DFT results

formula; symmetry; case; functional; theoretical band gap E_g [eV]; experiment
wurtzite InP; -; (11-20) in-plane biaxial strain of -3%, no out-of-plane cell relaxation; HSE06@PBE; 1.77; InP (P63mc): band gap = 1.42 eV (nanostructure, 300 K, photoluminescence)
Al1 Mo1 Ru2; #225; at 3 GPa; GGA-PBEsol; 0.00; -